monoclinic Hf2VS6 [C2/m] / PBE+D3(BJ) / minimum first-shell distance around V 2.396 Å / longest V–neighbour distance in the first coordination sphere 2.407 Å
Sc2InGa2N5 [R-3m] / PBE / calculated smallest valence-to-conduction band gap at the same k-point 1.455 eV
Ta2GeO2, two-dimensional structure / PBEsol / workfunction 5.18 eV
monoclinic InGa2AlSb4 [Cm], +0.5% uniaxial strain along [100] / MACE-MPA-0 (machine-learned potential) / V/N 31.4 Å³/atom
rhombohedral YZnFeO4 [R3m] / r2SCAN / magnetic moment per atom 0.70 μB/atom
tetragonal BaSrCa2Ti4O12 [I4/mmm] / PBE / calculated E_gap 1.85 eV
tetragonal MnFePd6 [P4/mmm] / PBE / V/N 14.9 Å³/atom
rhombohedral Ti4C3 [R3m], -1% uniaxial strain along [0001] / MACE-MPA-0 (machine-learned potential) / V/N 11.7 Å³/atom
RuGe [Pm-3m] / RPBE / longitudinal wave velocity of the polycrystalline aggregate 5.365 km/s / aggregate shear-wave velocity VS 2.576 km/s / elastic Debye temperature θD 355.6 K
monoclinic NaLi3Ta2Nb2O12 [Cm], +3% biaxial strain in the (001) plane, other dimensions held / PBE / average nearest-neighbor distance 1.937 Å / minimum first-shell distance around O 1.788 Å / longest O–neighbour distance in the first coordination sphere 2.485 Å
orthorhombic Sn2GeSi [Pmm2] / MS2 (remark: doubtful: it includes the strain energy of another functional's geometry) / formation energy per atom 0.14 eV atom⁻¹
Na2Mn3TaO8 [R-3m] / PBEsol (remark: not the ground state) / mass per unit volume 5.207 g/cm^3 / average nearest-neighbor distance 2.013 Å / lattice parameter a 6.160 Å / c lattice constant 15.13 Å / ⟨d⟩ from the Ta site to its 6 NNs 1.998 Å
trigonal Ni2In3 [P-3m1], at 8 GPa / PBEsol / density of states N(E) averaged over approximately EF ± 0.2 eV 0.312 states/eV per atom
ReMoTe4, two-dimensional structure / PBEsol / average nearest-neighbor distance 2.677 Å / distance between the outermost atomic planes 4.021 Å / lattice parameter a 3.351 Å / unit cell dimension b 6.160 Å / ⟨d⟩ from the Te site to its 3 NNs 2.718 Å
tetragonal KLaSn2O6 [P4/mmm], +2% biaxial strain in the (001) plane / revTPSS / calculated E_gap 1.39 eV
wurtzite SiGe, +3% biaxial strain in the (0001) plane / LDA / energy relative to the unstrained structure 22.82 meV per atom / avg. in-plane stress (+ = tension) 5.459 GPa
tetragonal Au4NCl [I-4m2] / PET-OMAD-S (machine-learned potential) / frequency of the lowest Γ-point optical mode (negative values denote imaginary frequencies) 36.52 cm^-1
clinoenstatite-type MgGeO3 / LDA / calculated E_gap 2.28 eV [experimental value: MgGeO3 (Pbca): optical gap 5.68 eV (polycrystal, 295 K, diffuse reflectance)]
orthorhombic RbLiTa2O6 [Amm2], -1% biaxial strain in the (001) plane / revPBE / orientationally averaged effective hole mass (harmonic average) 1.642 m_0 / energy relative to the unstrained structure 2.749 meV per atom / avg. in-plane stress (+ = tension) -3.366 GPa
YSc2AlN4 [I4/mmm], +3% uniaxial strain along [100] / PBEsol / c lattice constant 8.723 Å / mass per unit volume 4.664 g/cm^3 / average nearest-neighbor distance 2.125 Å / minimum first-shell distance around Sc 2.173 Å / longest Sc–neighbour distance in the first coordination sphere 2.359 Å / mean strain normal to the load axis -0.568 %
monoclinic HgZn3S4 [Pm], +1% biaxial strain in the (010) plane / r2SCAN / energy relative to the unstrained structure 1.653 meV per atom / avg. in-plane stress (+ = tension) 1.255 GPa
monoclinic In2GaAlO6 [Cm] / PBEsol / formation energy per atom -2.00 eV atom⁻¹
LiMgCl2 [P4/mmm], at 10 GPa / PET-OMAD-S (machine-learned potential) / V/N 17.3 Å³/atom
B2NP [R3m], +3% biaxial strain in the (0001) plane / LDA (remark: without LO-TO splitting) / top zone-centre optical mode 994 cm^-1